Computed values

DFT-PBE gives a sheet of HfO₂ a calculated smallest direct gap of 5.114 eV.
PBE0@PBE predicts that CdAl₄O₇ (space group C2/c) has a calculated smallest direct gap of 5.620 eV.
rSCAN predicts that FeSi-type RuSi (space group P213) (-2.25% biaxial strain in the (001) plane) (remark: doubtful: the gap is so narrow that the bands may be crossed or inverted) has a calculated smallest direct gap of 0.344 eV. In experiments on unstrained RuSi (P213), the band gap is 0.31 eV (activated resistivity).
PBE0@PBE gives Ge₂BiSb₃Te₈ (space group Pm) (+2% equibiaxial strain in (001), other strain components zero) (remark: doubtful: the step to a band edge, which was taken from another method's bands, may not hold here) a calculated smallest direct gap of 0.875 eV.
HSE06@PBE gives CdHgZn₂S₄ (space group P3m1) (+2% equibiaxial strain in (101̄0), other strain components zero) a calculated smallest direct gap of 1.628 eV.
BLYP+D3 predicts that Mg₂Zn₂S₃Se (space group P3m1) (+1.6% (101̄0) biaxial strain) has a calculated smallest direct gap of 1.959 eV.
DFT-r2SCAN gives Lu₂Si₂O₇ (space group Fd3̄m) (uniaxially strained by +0.5% along [110]) a calculated smallest direct gap of 5.881 eV. As measured, unstrained Lu2Si2O7 (C2/m) has an optical gap of 7.15 eV (10 K, exciton peak in synchrotron VUV luminescence excitation).
HSE06@PBE gives a sheet of MoSe2 (+1% biaxial strain in its plane) a calculated smallest direct gap of 1.781 eV.
PBE0@PBE gives MgZn₇O₈ (space group Pm) (+1.6% (010) biaxial strain) a calculated smallest direct gap of 3.359 eV.
HSE06@PBE gives a sheet of WTe₂ (uniaxially strained in-plane by -0.8%, normal to a shortest lattice vector) (remark: doubtful: the step to a band edge, which was taken from another method's bands, may not hold here) a calculated smallest direct gap of 1.839 eV.
HSE03 gives GeBiSb3Se7 (space group P3m1) (remark: doubtful: the step to a band edge, which was taken from another method's bands, may not hold here) a calculated smallest direct gap of 0.402 eV.
B3LYP gives cubic Cs₂NaSbCl₆ a calculated smallest direct gap of 4.549 eV.
DFT-r2SCAN predicts that CdPbSSe (space group R3m) (+1% biaxial strain in the (10-10) plane) has a calculated smallest direct gap of 1.326 eV.
DFT-PBE gives Hg₃PO₄I (space group P2₁3) a calculated smallest direct gap of 1.887 eV.
DFT-PBEsol predicts that cubic perovskite KSnI₃ (remark: doubtful: the gap is so narrow that the bands may be crossed or inverted) has a calculated smallest direct gap of 0.105 eV.
PBE+D3(BJ) gives In₂GaAlO₆ (space group R3) (uniaxially strained by -1.5% along [112̄0]) a calculated smallest direct gap of 2.264 eV.
RPBE gives α-Si₃N₄ (space group P31c) (+1% (112̄0) biaxial strain) a calculated smallest direct gap of 4.859 eV. Experimentally, unstrained Si3N4 (P31c) has an optical gap of 5.6 eV (powder, diffuse reflectance edge).
DFT-PBEsol gives InGaAl₂N₄ (space group I4̄) (uniaxially strained by +1.2% along [100]) a calculated smallest direct gap of 2.311 eV.
GW (G0W0 from PBEsol) gives rock-salt PbS (+2.4% strain along the [001] axis, no transverse cell relaxation) a calculated smallest direct gap of 0.825 eV. In experiments on unstrained PbS (rocksalt, Fm-3m), the smallest direct gap is 0.41 eV (300 K, direct).
HSE06@PBE gives InGaO₃ (space group Cm) (uniaxially strained by -0.8% along [001]) a calculated smallest direct gap of 2.937 eV. Experimentally, unstrained InGaO3 (β-Ga2O3 type, C2/m) has a band gap of 3.3 eV (approximate).
DFT-PBEsol predicts that a sheet of GaSe has a calculated smallest direct gap of 2.198 eV.
PBE0@PBE predicts that Pb₆OTe₅ (space group C2/m) has a calculated smallest direct gap of 1.545 eV.
DFT (LDA) gives InScAl₂O₆ (space group P2₁/c) (+1% (001) biaxial strain) a calculated smallest direct gap of 1.725 eV.
PBE0@PBE predicts that Na3WN3 (space group Cc) (+1.5% biaxial strain in the (010) plane) has a calculated smallest direct gap of 3.473 eV.
PBEsol+D3(BJ) gives In₃P₂As (space group Cc) (uniaxially strained by -0.5% along [001]) a calculated smallest direct gap of 0.233 eV.
mBJ predicts that GaAl₆BAs₈ (space group P4̄2m) has a calculated smallest direct gap of 1.792 eV.
DFT-PBEsol predicts that w-BN (space group P63mc) has a calculated smallest direct gap of 8.199 eV. In experiments on BN (hexagonal (layered), P63/mmc), the smallest direct gap is 6.42 eV (film, 300 K, photocurrent excitation spectroscopy).
WC gives zinc-blende PbTe (space group F-43m) a calculated smallest direct gap of 1.166 eV. In the lab, PbTe (rocksalt, Fm-3m) shows a smallest direct gap of 0.32 eV (300 K, direct).
GW (G0W0 from PBE) gives tetragonal SiS₂ (space group I4̄2d) a calculated smallest direct gap of 4.164 eV.
AM05 gives CaCl₂ (space group Fm3̄m) (using the SrCl₂ cell parameters) a calculated smallest direct gap of 5.178 eV. In experiments on unstrained CaCl2 (Pnnm), the band gap is 10.5 eV (single crystal, XPS and quantum yield).
HSE06@PBE gives Rb2PtS2 (space group Immm) (-3.6% uniaxial strain along [100]) a calculated smallest direct gap of 3.035 eV.
DFT-r2SCAN predicts that Sr₃HfTiO₇ (space group I4mm) (+1.2% (001) biaxial strain) has a calculated smallest direct gap of 2.544 eV.